## AuCu2In in P4/mmm, #123
SCAN+rVV10 results
formation energy: -0.10 eV/atom

## Ir3Zn4 in R-3m, #166
DFT (PBEsol) results
bulk modulus: 184 GPa

## Cs2CuF6Rh in Fm-3m, #225
r2SCAN meta-GGA results
remark: doubtful: two programs disagree under PBEsol
extinction coefficient at 589 nm: 1.252
refractive index at 193 nm: 2.330
extinction coefficient at 193 nm: 0.580

## B5GaN3P3 in Cm, #8
PET-OMAD-S (machine-learned potential) results
volume: 9.5 Å³/atom

## A15 AuNb3, -1.5% biaxial strain in the (111) plane
MACE-MPA-0 (machine-learned potential) results
volume: 17.6 Å³/atom
lab value: unstrained AuNb3 (Pm-3n): volume 17.66 Å³/atom (diffraction)

## MnS2Zn in P3m1, #156, no spin
DFT (PBEsol) results
volume: 16.9 Å³/atom

## V4Mo in R-3m
PET-OMat-S (machine-learned potential) results
remark: without LO-TO splitting
highest zone-center phonon frequency: 246 cm-1

## 4H-Ge, +3% shear strain between [0001] and [11-20]
r2SCAN meta-GGA results
mean distance to the nearest neighbour: 2.445 Å
shortest distance from Ge to its first shell of neighbours: 2.445 Å
longest distance from Ge to its first shell of neighbours: 2.474 Å

## EuMgSb in I4/mmm, #139
DFT (PBEsol) results
density of states within about 0.2 eV of the Fermi level: 2.001 states/eV per atom
spin polarisation near the Fermi level: 88.56 %
largest spin moment on one atom: 6.563 μB

## ordered Sn0.5Ge1.5Pb3 in R3m, #160
DFT-LDA results
volume: 32.0 Å³/atom

## Co6NiRu in Pmm2, #25
r2SCAN meta-GGA results
formation energy: 0.06 eV/atom

## CdCs2HSb in P2_1/m, #11, on the lattice of Cs2CdAsH
r2SCAN meta-GGA results
onset of strong absorption (10 per μm): 1.920 eV
reflectance at 589 nm: 26.86 %
refractive index at 589 nm: 2.982
extinction coefficient at 589 nm: 0.674
refractive index at 193 nm: 1.216
extinction coefficient at 193 nm: 1.447

## AsSbSr2Zn in Cmc2_1, #36
HSE06 hybrid DFT results
lattice constant a: 4.439 Å
lattice constant b: 18.61 Å
lattice constant c: 7.343 Å
density: 4.788 g/cm³
mean distance to the nearest neighbour: 2.783 Å

## GaMn2Ru in P4/mmm, #123, at 4 GPa
SCAN results
net magnetic moment: 0.00 μB/atom
lab value: GaMn2Ru (C1b, F-43m): saturation moment per atom 0.1 μB (cubic film)

## Ba3InO in Pm-3m, #221
HSE06 hybrid DFT results
calculated band gap: 0.00 eV

## MoO5W in C2/c, #15
r2SCAN meta-GGA results
volume: 12.1 Å³/atom

## B8 BaO, -1.6% biaxial strain in the (11-20) plane
r2SCAN meta-GGA results
onset of strong absorption (10 per μm): 4.120 eV
reflectance at 589 nm: 13.46 %
refractive index at 589 nm: 2.159
extinction coefficient at 589 nm: 0.000
refractive index at 193 nm: 2.284
extinction coefficient at 193 nm: 0.938
lab value: unstrained BaO (Fm-3m): refractive index 1.98 (at 589.3 nm, 293 K)

## CoCu3Fe2 in Pm, #6
DFT (PBEsol) results
density of states within about 0.2 eV of the Fermi level: 0.799 states/eV per atom
spin polarisation near the Fermi level: -52.09 %
largest spin moment on one atom: 2.421 μB

## AlCu6Ti5 in Immm, #71, +1.6% biaxial strain in the (010) plane, other dimensions held
r2SCAN meta-GGA results
net magnetic moment: 0.38 μB/atom

## Pd4CuAg in C2/m
BEEF-vdW results
density of states within about 0.2 eV of the Fermi level: 1.290 states/eV per atom

## Hf5Ga2N3 in R-3m
PET-MAD-S 1.6 (machine-learned potential) results
volume: 14.7 Å³/atom

## ordered CdS0.8Se0.2 in I4/m, #87, -2% uniaxial strain along [001]
HSE03 results
calculated band gap: 0.70 eV

## Al5PdTb in P4/mmm, #123
LDA+U results
net magnetic moment: 0.87 μB/atom

## Al2LaY in Fm-3m, #225
r2SCAN meta-GGA results
remark: doubtful
mean Fermi velocity: 5.761 10⁵ m/s